DFT results

With PBEsol+U, we obtain for CuAuK2Se2 (space group C2/m, No. 12) (lattice parameters set to Rb2AuCuSe2 values) a theoretical Eg of 1.65 eV.
Calculations on cubic potassium hexabromotellurate(IV) with HSE06 yield a theoretical Eg of 2.60 eV. Experimentally, K2TeBr6 (P21/c) has an optical gap of 2.17 eV (optical).
Calculations on LiMgIr4Sn4 (space group Pmm2) (-1.5% biaxial strain in the (001) plane) with r²SCAN (remark: doubtful) yield an E_strain of 4.623 meV atom⁻¹.
With PBEsol, we obtain for Cu2NiCoLa2Si4 (space group P4mm, No. 99) ((110) in-plane biaxial strain of -1.5%) (remark: doubtful) a DOS within ~0.2 eV of EF of 0.539 states/eV per atom.
Calculations on CoPt7 (space group Fm-3m) with HSE06 (remark: doubtful; without LO-TO splitting) yield a highest Γ-point phonon frequency of 206 cm-1.
With r²SCAN+rVV10, we obtain for TiCaSe3 (space group Pm-3m, No. 221) an E_f of -1.33 eV per atom.
Calculations on ordered Mg0.4Hg0.4Zn0.2Se (space group I-4m2, No. 119) with PET-MAD-S 1.6 (machine-learned potential) yield an E_f of -0.85 eV per atom.
Calculations on Sn2CaS3 (space group P-3m1, No. 164) with r²SCAN yield an orientationally averaged effective hole mass (harmonic average) of 0.208 m₀ and a median optical transition energy E_med of 3.671 eV.
Calculations on ordered Sr2AsCl0.5Br0.5 (space group P-1, No. 2) with HSE06 yield a distance from bromine to the furthest atom in its first coordination sphere of 3.375 angstrom.
With r²SCAN, we obtain for Ga7Au2Sc (space group I4/mmm, No. 139) a D_calc of 8.471 g/cm3, a ⟨dNN⟩ of 2.669 angstrom, a lattice constant a of 4.323 angstrom, a c-axis length of 19.44 angstrom and an average Au-site bond length (8 nearest neighbors) of 2.624 angstrom.
Calculations on IrRuLu2 (space group Fm-3m, No. 225) with HSE06 yield a cell volume per atom of 18.5 A^3/atom.
With MEAM (force field), we obtain for NiMnCoFe3 (space group P4mm, No. 99) ((001) in-plane biaxial strain of -0.8%) an E_strain of 0.559 meV atom⁻¹ and a half-trace of the in-plane stress tensor (compression negative) of -0.943 GPa.